{"formula": "HfZr3Ga4Sb4", "sg": "I4mm", "xc": "r²SCAN+rVV10", "density of electronic states g(E) within roughly 0.4 eV on either side of the Fermi level [states/eV per atom]": 0.597}
{"formula": "chalcopyrite AgAlSe2", "case": "uniaxial strain ε = +2% along [100]", "experiment": "unstrained AgAlSe2 (I-42d): band gap = 2.5 eV", "xc": "hybrid DFT (HSE06)", "theoretical bandgap [eV]": 2.31}
{"formula": "Cd3Se2Te", "sg": "P3m1", "xc": "SevenNet-0 (machine-learned potential)", "average volume per atom [Å³ per atom]": 32.0}
{"formula": "SrAuSi", "sg": "I-4m2", "xc": "DFT-PBEsol", "in-plane ρ_0 × λ (⊥ c) [10⁻¹⁶ Ω m²]": 21.84, "c-axis resistivity–mean free path product [10⁻¹⁶ Ω m²]": 24.06, "Poisson's ratio from the Hill-averaged bulk and shear moduli": 0.313, "polycrystalline longitudinal sound velocity [km s⁻¹]": 3.823, "transverse sound velocity v_t of the polycrystalline aggregate [km s⁻¹]": 1.994, "θ_D from elastic constants [K]": 231.4}